Ta3Cu in P4/mmm
functional: r2SCAN
incompressibility: 195 GPa

TlCuPSe3 in P21/c, no. 14
functional: r²SCAN+rVV10
incompressibility: 29 GPa

Gd2SiI2 in P-3m1, no. 164
functional: r2SCAN
incompressibility: 18 GPa

BaSr2Au2 in R-3, no. 148
functional: r2SCAN
incompressibility: 29 GPa

Li4ScPd3 in Immm, no. 71
functional: r2SCAN
incompressibility: 56 GPa

Ag2FeSiSe4 in Pmn21
functional: r2SCAN
incompressibility: 54 GPa

Y2NiGe6 in Amm2, no. 38
functional: r2SCAN
incompressibility: 90 GPa

rock salt ZrN in Fm-3m, no. 225
functional: r2SCAN
incompressibility: 264 GPa
lab value: bulk modulus = 216 GPa (single crystal, from measured single-crystal elastic constants)

gamma-Y2Si2O7
functional: r2SCAN
incompressibility: 143 GPa
lab value: bulk modulus = 112 GPa (γ, ceramic)

PrPd3Sb2 in C2/m, no. 12
functional: r2SCAN
incompressibility: 113 GPa

Li2SrZn2Si2 in R-3m
functional: PBEsol
incompressibility: 49 GPa

LuPt5 in Cmmm, no. 65
functional: r2SCAN
incompressibility: 218 GPa

Sr3Pd2P3 in Cmcm, no. 63
functional: r2SCAN
incompressibility: 68 GPa

orthorhombic BaNb2O6 in C2221, no. 20
functional: r2SCAN
incompressibility: 97 GPa

BiTiNbO6 in P1, no. 1
functional: r²SCAN+rVV10
incompressibility: 122 GPa

Cu3GaTe4 in I-42m, no. 121
functional: r²SCAN+rVV10
incompressibility: 62 GPa

Cu2MgGeTe4 in I-42m, no. 121
functional: r2SCAN
incompressibility: 50 GPa

ordered Cd0.2Zn0.8Te in P3m1, no. 156
functional: r²SCAN+rVV10
incompressibility: 49 GPa

CaZrO3 in R3c, no. 161
functional: r2SCAN
incompressibility: 156 GPa
lab value: CaZrO3 (Pnma): bulk modulus = 154 GPa

rock salt HoSe
functional: r2SCAN
incompressibility: 91 GPa

A-site-ordered perovskite YCu3Mn4O12 in Im-3, no. 204
functional: r²SCAN+U
incompressibility: 222 GPa

Tl2PbO4 in Fd-3m, no. 227
functional: r2SCAN
incompressibility: 112 GPa

Au5ZnGa in Cmcm, no. 63
functional: r2SCAN
incompressibility: 128 GPa

CaCr3(P2O7)2 in P21/c, no. 14
functional: r²SCAN+U
incompressibility: 82 GPa

MgZr2N in R-3m, no. 166
functional: r2SCAN
incompressibility: 97 GPa

BaAu2S2 in I41/amd, no. 141
functional: r²SCAN+rVV10
incompressibility: 42 GPa

BaIn2Bi in Cmcm, no. 63
functional: LDA
incompressibility: 37 GPa

D022 TaAl3 in I4/mmm, no. 139
functional: r2SCAN
incompressibility: 143 GPa

RhSnTe in P21/c, no. 14
functional: r²SCAN+rVV10
incompressibility: 107 GPa

LuWO4 in P2/c, no. 13
functional: r²SCAN+U+rVV10
incompressibility: 184 GPa

Hf4CoGa in P4/mcc
functional: PBEsol
incompressibility: 129 GPa

Sc2Se2S in C2/m, no. 12
functional: r2SCAN
incompressibility: 55 GPa